Calculated properties

Task: estimate the r²SCAN result for a Li atom occupying a Ta lattice site (LiTa) in rhombohedral double perovskite TaBiBa2O6 (1 in 4).
Answer: lattice constant a 6.007 Å, lattice constant c 14.66 Å, mean distance from the doped site to its 6 nearest neighbours 2.156 Å and change in volume per atom -3.207 %

Q: What does r²SCAN give for rhombohedral Ti3MgN (R-3m)?
A: The lattice constant a is 5.910 Å and the lattice constant c is 7.235 Å.

Q: What does r²SCAN give for Cd substituting for Ag in AgAlTe2 (I-42d) (1 in 8)?
A: The lattice constant a is 6.424 Å, the lattice constant c is 12.11 Å, the mean distance from the doped site to its 4 nearest neighbours is 2.880 Å and the change in volume per atom is 1.654 %.

Q: What does r²SCAN give for orthorhombic KH8N3 (C2221)?
A: The lattice constant a is 6.852 Å, the lattice constant b is 9.836 Å and the lattice constant c is 6.590 Å.
In the lab, it shows a = 6.839, b = 9.953, c = 6.59 Å (on the paper's own axes).

Q: What does GGA-PBEsol give for Se substituting for Sb (site 2 of 2) in Cs3RbAu2Sb2 (Pm) (1 in 8)?
A: The lattice constant a is 6.542 Å, the lattice constant b is 6.954 Å, the lattice constant c is 7.261 Å, the mean distance from the doped site to its 2 nearest neighbours is 2.639 Å and the change in volume per atom is -1.648 %.

Q: What does r²SCAN give for a Ni atom occupying a Mn lattice site (Ni(Mn)) in cubic CoFeMnV (F-43m) (1 in 8) (remark: doubtful)?
A: The lattice constant a is 5.817 Å, the mean distance from the doped site to its 8 nearest neighbours is 2.495 Å and the change in volume per atom is -0.263 %.

Task: estimate the r²SCAN result for CaRhN (P42/mmc).
Answer: lattice constant a 3.730 Å and lattice constant c 6.979 Å

Task: estimate the r²SCAN result for a Ba atom occupying an Y lattice site (BaY) in rhombohedral Y2C3N6 (R-3c) (1 in 8).
Answer: lattice constant a 6.529 Å, lattice constant c 30.04 Å, mean distance from the doped site to its 6 nearest neighbours 2.744 Å and change in volume per atom 3.427 %

Q: What does r²SCAN give for a Ni atom occupying a Cu lattice site (NiCu) (site 1 of 2) in monoclinic In6Cu6La (C2/m) (1 in 12)?
A: The lattice constant a is 10.68 Å, the lattice constant b is 9.345 Å, the lattice constant c is 5.397 Å, the mean distance from the doped site to its 10 nearest neighbours is 2.754 Å and the change in volume per atom is -0.559 %.

Q: What does r²SCAN give for S substituting for Te in Zr6RuTe2 (P31m) (1 in 6)?
A: The lattice constant a is 7.815 Å, the lattice constant c is 3.615 Å, the mean distance from the doped site to its 9 nearest neighbours is 2.883 Å and the change in volume per atom is -2.025 %.

Q: What does HSE06 give for an As atom occupying a Se lattice site (AsSe) (3-fold site) in gamma-Sr2GeSe4 (1 in 16)?
A: The lattice constant a is 10.37 Å, the lattice constant b is 10.67 Å, the lattice constant c is 7.486 Å, the mean distance from the doped site to its nearest neighbour is 2.405 Å and the change in volume per atom is -0.056 %.

Task: estimate the r²SCAN result for a Sr atom occupying a La lattice site (SrLa) in orthorhombic GaLaO3 (1 in 8).
Answer: lattice constant a 5.470 Å, lattice constant b 7.773 Å, lattice constant c 5.548 Å, mean distance from the doped site to its 8 nearest neighbours 2.683 Å and change in volume per atom -0.254 %

Task: estimate the GGA-PBEsol result for a (100) film of Tl2HSBr (about 12 Å thick (on the ordered crystal's own axes)).
Answer: lattice constant a 4.528 Å, lattice constant b 9.291 Å and height between the outermost atoms 10.66 Å

Q: What does r²SCAN give for trigonal ordered Cd0.75Zn0.25S0.5Te0.5 (P3m1)?
A: The lattice constant a is 4.314 Å and the lattice constant c is 14.14 Å.

Q: What does r²SCAN give for monoclinic Al4Ga2P3As3 (Pm)?
A: The lattice constant a is 6.817 Å, the lattice constant b is 3.938 Å and the lattice constant c is 9.648 Å.

Task: estimate the r²SCAN result for hexagonal NbHf5N6 (P-6m2).
Answer: lattice constant a 3.112 Å and lattice constant c 16.37 Å

Q: What does r²SCAN give for In2BiO5 (C2/c)?
A: The lattice constant a is 10.97 Å, the lattice constant b is 5.708 Å and the lattice constant c is 7.713 Å.

Task: estimate the r²SCAN result for orthorhombic ordered Zr0.5Ti0.5AsTe0.5Se0.5 (Imm2).
Answer: lattice constant a 3.619 Å, lattice constant b 5.291 Å, lattice constant c 12.93 Å, density 6.647 g/cm³, mean distance to the nearest neighbour 2.703 Å and mean distance from Te to its 4 nearest neighbours 2.837 Å

Task: estimate the r²SCAN result for rhombohedral Rh4Ir (R-3m).
Answer: lattice constant a 2.693 Å, lattice constant c 33.00 Å, density 14.51 g/cm³, mean distance to the nearest neighbour 2.691 Å and shortest distance between two atoms 2.688 Å

Task: estimate the GGA-PBEsol result for a free-standing 2D crystal of AmOBr.
Answer: lattice constant a 3.857 Å and height between the outermost atoms 5.652 Å

Task: estimate the r²SCAN result for hexagonal Al6Au3Sr2 (P-62m).
Answer: lattice constant a 7.927 Å, lattice constant c 4.314 Å, density 6.564 g/cm³, mean distance to the nearest neighbour 2.729 Å and shortest distance between two atoms 2.578 Å

Task: estimate the r²SCAN result for O substituting for N (7-fold site) in Li4Sr3Si2N6 (C2/m) (1 in 18).
Answer: lattice constant a 6.160 Å, lattice constant b 9.647 Å, lattice constant c 6.154 Å, mean distance from the doped site to its nearest neighbour 1.722 Å and change in volume per atom 0.051 %

Task: estimate the GGA-PBEsol result for Au6Sn3Bi (Cmc21).
Answer: lattice constant a 9.252 Å, lattice constant b 10.75 Å, lattice constant c 8.951 Å, density 13.03 g/cm³, mean distance to the nearest neighbour 2.779 Å and shortest distance between two atoms 2.761 Å

Task: estimate the r²SCAN result for an In atom occupying a Ga lattice site (InGa) in monoclinic GaZn2AgSe4 (Pm) (1 in 4).
Answer: lattice constant a 6.762 Å, lattice constant b 4.026 Å, lattice constant c 7.146 Å, mean distance from the doped site to its 4 nearest neighbours 2.627 Å and change in volume per atom 1.412 %